Calculated properties

With r²SCAN, we obtain for the orthorhombic AlNbHf$_{2}$(041) surface in No. 63 a WF of 3.88 eV.
With HSE06, we obtain for BePtO3 in R-3c a calculated E$_{g}$ of 2.66 eV.
Calculations on Sr5Ca4MgTe10 in P2/m with Meep, on r2SCAN with the gap of HSE06 yield an extinction ratio of the wire grid at 248 nm of 47.1 dB and a wire grid polarizer transmission (248 nm) of 40 %.
When Nb2Ti3C3N2 (alloy, Fm-3m) is measured, the Young's modulus is 480 GPa (sound velocity). Calculations on rhombohedral Nb$_{2}$Ti$_{3}$C$_{3}$N$_{2}$ in No. 166 with r²SCAN yield a shear modulus G of 205 GPa and an elastic modulus (E) of 498 GPa.
Calculations on trigonal Ga$_{2}$Mn$_{6}$Na$_{3}$As$_{6}$Te$_{2}$ in No. 164 (double counting: fixed, bands: r2scan, kelvin: 600) with r2SCAN+DMFT at 600 K with a fixed double counting, paramagnetic, with an assumed rate for phonons yield a ρ(T = 600 K) calculated within DMFT of 1401 micro-ohm cm and a paramagnetic DMFT Seebeck coefficient at 600 K of 61 uV/K.
With r2SCAN with the gap of HSE06, with independent particles, we obtain for triclinic ordered Ga$_{0.5}$Al$_{1.5}$Se$_{3}$ in No. 1 a k (film, λ = 193 nm) of 1.85 and a real part of the film's complex refractive index at 193 nm of 2.68.
With r2SCAN with the coupling to phonons, we obtain for orthorhombic TbRe4Ge2 in Cmmm, #65 a Sommerfeld constant γ from r2SCAN of 17.26 mJ/(mol K²).
With r²SCAN, we obtain for orthorhombic Mn$_{2}$MgCaO$_{4}$ in No. 65 a net spin moment of 0.00 μ_B/atom.